- Al3InSe4 in P1, #1: r2SCAN+D4 V/N 27.0 Å3/atom
- HfHgO3 in R32, #155: DFT (PBEsol) V/N 14.8 Å3/atom
- CsRbPdBr6 in F-43m, #216: DFT (PBEsol) V/N 31.7 Å3/atom
- LaYSe2 in P4/mmm, #123: vdW-DF V/N 27.9 Å3/atom
- SrCaSn2O6 in Fm-3m, #225: MACE-MPA-0 (machine-learned potential) V/N 13.7 Å3/atom
- CaCdAsI in Pmm2, #25: MS2 V/N 38.3 Å3/atom
- PtCu5 in C2/m, #12: MACE-MPA-0 (machine-learned potential) V/N 12.8 Å3/atom
- ZrSnO4 in P21/c: DFT-LDA V/N 11.1 Å3/atom
- Bi2Sb4Te9 in C2/m: PBE+D3(BJ) V/N 32.2 Å3/atom
- Ba3SrZr4O12 in Pm: SevenNet-l3i5 (machine-learned potential) V/N 15.1 Å3/atom
- NaSrP in P-62m, #189: DFT (PBE) V/N 25.7 Å3/atom
- NaBiS2 in R-3m, #166: DFT (PBEsol) V/N 23.4 Å3/atom
- Te3CrO12 in Pmm2: DFT (PBE) (remark: doubtful) V/N 13.7 Å3/atom
- monoclinic InSe in C2/m: PBE+D3(BJ) V/N 25.8 Å3/atom
- IrPtGeSi in P2_1/m, #11: DFT (PBE) V/N 15.7 Å3/atom
- Na5Li3HfO6 in R3, #146: DFT (PBE) V/N 12.2 Å3/atom
- NbB2 in Cmmm, #65: PET-OMat-S (machine-learned potential) V/N 9.3 Å3/atom
- Bi2Sb2Se3TeS2 in Pm, #6: PBE+D3(BJ) V/N 27.3 Å3/atom
- CaMgSnPBr3 in Pmmm, #47: SCAN V/N 27.5 Å3/atom
- MgHg2S3 in P3m1: r2SCAN meta-GGA V/N 24.9 Å3/atom
- K4PtNiH4 in P4/mmm, #123: DFT (PBEsol) V/N 19.4 Å3/atom
- Ag6GaSn in P-6m2, #187: PET-OMat-S (machine-learned potential) V/N 18.5 Å3/atom
- SnSb2Se2Te2 in R3m: PBE+D3(BJ) V/N 28.9 Å3/atom
- YGa3O6 in R3: SevenNet-l3i5 (machine-learned potential) V/N 11.1 Å3/atom
- Mg3ZnSi4N8 in P1, #1: PET-MAD-S 1.6 (machine-learned potential) V/N 10.5 Å3/atom
- TiS2 in P-3m1, #164: DFT-LDA V/N 17.3 Å3/atom; vs measured: volume = 19.14 Å³/atom (diffraction)
- La3In4Cl in I4/mcm, #140: MACE-MPA-0 (machine-learned potential) V/N 28.7 Å3/atom
- MgZn5O6 in P31m, #157: MACE-MPA-0+D3(BJ) (machine-learned potential) V/N 12.1 Å3/atom
- tetragonal TlInTe2: PET-OMat-S (machine-learned potential) V/N 34.9 Å3/atom; vs measured: volume = 32.38 Å³/atom (diffraction)
- Pt2GeSi in Pmma, #51: SevenNet-l3i5 (machine-learned potential) V/N 15.5 Å3/atom
- AlBN2 in P-4m2, #115: r2SCAN+D3(BJ) V/N 8.0 Å3/atom
- alpha-LiAlO2 in R-3m, #166: r2SCAN meta-GGA V/N 8.0 Å3/atom; vs measured: LiAlO2 (P41212): volume = 10.43 Å³/atom (345 K, diffraction)